* CuAuSiTe3 (space group P21), temperature: 300: Boltzmann equation in r2SCAN κl,avg (300 K, phonon BTE, r2SCAN) 0.51 W/(m·K), lattice contribution to the thermal conductivity along the least conducting axis at 300 K, calculated by solving the BTE with the r²SCAN functional 0.46 W/(m·K), κL,max/κL,min at 300 K (r2SCAN, BTE) 1.24, mean fractional phonon linewidth at T = 300 K from r²SCAN Boltzmann transport calculations 6.20 %, relative coherence contribution to the lattice thermal conductivity at 300 K (BTE, r2SCAN) 18.45 %
* Al3 Cu1 Ga2 Hf1 Ti1 (space group #25), spin-orbit: if heavy: the bands' velocities (r2SCAN, with PBEsol's spin-orbit correction) Drude plasma frequency from r2SCAN, SOC-corrected where applicable 4.94 eV
* Cu1 Li1 Sb1 (space group #216): r2SCAN mass density 5.88 g/cm³, energy above the convex hull of competing phases -3 meV/atom, DOS at the Fermi level 0.37 per eV per atom
* AlSi2P (space group R3m), carriers: electrons: a thermal average over PBEsol's bands (fitted to HSE06's) HSE06 conductivity effective mass of electrons 0.348 m0
* As1 Nb1 O10 W1 Zr1 (space group #77): r2SCAN+rVV10 net magnetization 0.00 μB per atom
* Cs3Au7 (space group P-1), (001) surface: r2SCAN+rVV10 γ_surf 0.34 J/m2
* Bi1 Cd1 I3 Te1 (space group #156): r2SCAN incompressibility 12 GPa
* Rb2 S3 Sn2 (space group #199), (211) slab: r2SCAN+rVV10 (remark: may be polar) γ_surf 0.36 J/m2
* Ca4 Cu3 H4 Ni1 O20 V4 (space group #2): r2SCAN mean atomic volume 11.1 Å3/atom
* MgZn4Be3Te8 (space group P1): G0W0 with spin-orbit coupling calculated electronic band gap 3.15 eV
* PaBeCSb (space group P4/nmm): HSE06 calculated Eg^dir 0.34 eV
* LaAg8Al4 (space group I4/mmm): r2SCAN mean atomic volume 18.1 Å3/atom
* Ge2 O1 Si6 Y1 (space group #166), (0001) slab: r2SCAN ionisation energy 2.98 eV
* NiCu4Al5 (space group C2/m): r2SCAN E_f -0.32 eV atom⁻¹
* Cd1 F6 Fe2 (space group #136): r2SCAN+U largest atomic magnetic moment 3.46 Bohr magnetons, magnetisation μ0M 0.00 T, energy change from FM to the most stable non-FM ordering -13 meV per magnetic atom
* Bi2 F1 O3 (space group #38): r2SCAN+rVV10, from the Fermi surface directionally averaged Drude plasma energy 2.40 eV
* zinc-blende InP (space group F-43m), temperature: 300, grain: 20: r2SCAN+rVV10 lattice thermal conductivity κL in the c direction at 300 K from the phonon BTE with the r2SCAN functional 70.12 W/(m·K); vs experimental value: thermal conductivity = 68 W/(m K) (300 K, handbook value)
* N5 Sc2 Y1 Zr2 (space group #166), spin-orbit: if heavy: isotropic Eliashberg theory in r2SCAN Tc from the isotropic Eliashberg equations using r2SCAN with any SOC correction applied 1.1 K
* Sc2WO6 (space group P42/mnm): Boltzmann equation in r2SCAN relative coherence contribution to the lattice thermal conductivity at 300 K (BTE, r2SCAN) 6.16 %, κL,max/κL,min at 300 K (r2SCAN, BTE) 1.09, lattice contribution to the thermal conductivity along the least conducting axis at 300 K, calculated by solving the BTE with the r²SCAN functional 9.58 W/(m·K), mean fractional phonon linewidth at T = 300 K from r²SCAN Boltzmann transport calculations 2.29 %, κl,avg (300 K, phonon BTE, r2SCAN) 10.15 W/(m·K)
* As2 Pt1 Rb2 (space group #63): r2SCAN+rVV10 (remark: without LO-TO splitting) highest-frequency Γ mode without LO–TO splitting 291 cm⁻¹
* Hf3 Se2 Te1 (space group #189): r2SCAN+rVV10 E_f -1.16 eV atom⁻¹
* LaMn (space group Pm-3m): r2SCAN mean atomic volume 27.5 Å3/atom
* Ga1 Na1 P2 Sn1 (space group #186): r2SCAN+rVV10 net magnetization 0.00 μB per atom
* cubic ZnO2: r2SCANh calculated Eg^dir 4.20 eV, mass density 5.64 g/cm³, energy above the convex hull of competing phases 225 meV/atom; vs experimental value: density = 5.5 g/cm³